First-principles data

- PbMgSe2 (space group P-6m2): rev-vdW-DF2 volume 33 Å³/atom
- WS₂ (space group P4₂/mnm, No. 136): MACE-MPA-0 (machine-learned potential) volume 18 Å³/atom; vs experiment: WS2 (R3m): volume 17.74 Å³/atom (diffraction)
- SnGeSeTe (space group Pmn21): rev-vdW-DF2 volume 28 Å³/atom
- PtIrSi₂ (space group Pmn2₁, No. 31), +2% biaxial strain in the (001) plane: LDA volume 15 Å³/atom
- CsRb₅Au₂Ge₈ (space group Pmm2, No. 25): SevenNet-l3i5+D3(BJ) (machine-learned potential) volume 33 Å³/atom
- YBa₂Cu₃O₇ (space group Pmmm, No. 47), +1% uniaxial strain along [100]: PET-MAD-S 1.6 (machine-learned potential) volume 13 Å³/atom; vs experiment: unstrained YBa2Cu3O7 (Pmmm): volume 13.24 Å³/atom (diffraction)
- FePt (space group Pm-3m): GGA-PBE (remark: not the ground state) volume 14 Å³/atom; vs experiment: FePt (P4/mmm): volume 13.80 Å³/atom (diffraction)
- CaLi₅ (space group P6/mmm, No. 191): GGA-PBE volume 24 Å³/atom
- Ga₅P₂As₂Sb (space group Cm, No. 8), +1% biaxial strain in the (001) plane: GGA-PBEsol volume 23 Å³/atom
- rhombohedral GeTe, -1% biaxial strain in the (11-20) plane: SevenNet-0 (machine-learned potential) volume 28 Å³/atom; vs experiment: unstrained GeTe (Fm-3m): volume 27.27 Å³/atom (diffraction)
- TaReS₂Te₂ (space group P3m1, No. 156), +0.75% biaxial strain in the (0001) plane: PBE+D3(BJ) volume 21 Å³/atom
- Sn2GeSeTe2 (space group P-3m1), -0.5% biaxial strain in the (10-10) plane: PET-MAD-S 1.6 (machine-learned potential) volume 29 Å³/atom
- AlBiO3 (space group R-3), -1.2% biaxial strain in the (0001) plane: r2SCAN+D4 volume 14 Å³/atom
- PbCdSe₂ (space group Cm, No. 8): PET-OMAD-S (machine-learned potential) volume 25 Å³/atom
- Ti₂NbCN₂ (space group Amm2, No. 38), +0.5% biaxial strain in the (100) plane: GGA-PBEsol volume 10 Å³/atom
- NiCdO₄ (space group Amm2, No. 38), at 5 GPa: PBE+D3(BJ) volume 10 Å³/atom